Simulation summary

1. NaLaZr2O6 (space group Imm2), +3.6% biaxial strain in the (001) plane: r2SCAN meta-GGA (remark: without LO-TO splitting) highest phonon wavenumber at q = 0 (without LO–TO splitting) 757 cm⁻¹
2. Sc2InAlN4 (space group P4/mmm): DFT (PBEsol) (remark: without LO-TO splitting) highest phonon wavenumber at q = 0 (without LO–TO splitting) 741 cm⁻¹
3. LiBiO3 (space group R-3c): DFT (PBEsol) (remark: without LO-TO splitting) highest phonon wavenumber at q = 0 (without LO–TO splitting) 620 cm⁻¹
4. ZnGa6SiN8 (space group P-42m): PET-OMat-S (machine-learned potential) (remark: without LO-TO splitting) highest phonon wavenumber at q = 0 (without LO–TO splitting) 779 cm⁻¹
5. Ba3Pb2O7 (space group I4/mmm): MACE-MPA-0+D3(BJ) (machine-learned potential) (remark: without LO-TO splitting) highest phonon wavenumber at q = 0 (without LO–TO splitting) 550 cm⁻¹
6. SiO2 (space group P6422), +1.6% biaxial strain in the (0001) plane, other dimensions held: non-SCC DFTB (tight binding) (remark: without LO-TO splitting) highest phonon wavenumber at q = 0 (without LO–TO splitting) 1172 cm⁻¹; vs experiment: unstrained SiO2 (rutile (stishovite), P42/mnm): highest zone-centre phonon = 967 cm⁻¹ (Raman scattering)
7. MgZnO2 (space group C2/m), +2% uniaxial strain along [010]: r2SCAN meta-GGA (remark: without LO-TO splitting) highest phonon wavenumber at q = 0 (without LO–TO splitting) 586 cm⁻¹
8. MoSTe (space group R3m): PET-OMat-S+D3(BJ) (machine-learned potential) (remark: without LO-TO splitting) highest phonon wavenumber at q = 0 (without LO–TO splitting) 425 cm⁻¹
9. NiAs-type SnCu: r2SCAN meta-GGA (remark: without LO-TO splitting) highest phonon wavenumber at q = 0 (without LO–TO splitting) 231 cm⁻¹
10. Mg3Sb2 (space group P-3m1), -1% biaxial strain in the (10-10) plane: SevenNet-0+D3(BJ) (machine-learned potential) (remark: without LO-TO splitting) highest phonon wavenumber at q = 0 (without LO–TO splitting) 225 cm⁻¹
11. B2Te5 (space group I4/m): PET-OMat-S (machine-learned potential) (remark: without LO-TO splitting) highest phonon wavenumber at q = 0 (without LO–TO splitting) 624 cm⁻¹
12. wurtzite SiGe (space group P63mc), -1.2% uniaxial strain along [0001]: DFT-LDA (remark: without LO-TO splitting) highest phonon wavenumber at q = 0 (without LO–TO splitting) 420 cm⁻¹; vs experiment: Si0.5Ge0.5 (diamond-type random alloy, Fd-3m): highest zone-centre phonon = 490 cm⁻¹ (film, 300 K, Raman scattering)
13. VSi2 (space group I4/mmm): DFT (PBEsol) (remark: without LO-TO splitting) highest phonon wavenumber at q = 0 (without LO–TO splitting) 405 cm⁻¹
14. SnCSi2O8 (space group Cmmm): MACE-MPA-0 (machine-learned potential) (remark: without LO-TO splitting) highest phonon wavenumber at q = 0 (without LO–TO splitting) 932 cm⁻¹
15. GaSbO4 (space group P3121): SevenNet-0 (machine-learned potential) (remark: without LO-TO splitting) highest phonon wavenumber at q = 0 (without LO–TO splitting) 803 cm⁻¹
16. GaSe, sheet: PET-OMat-S+D3(BJ) (machine-learned potential) (remark: without LO-TO splitting) highest phonon wavenumber at q = 0 (without LO–TO splitting) 302 cm⁻¹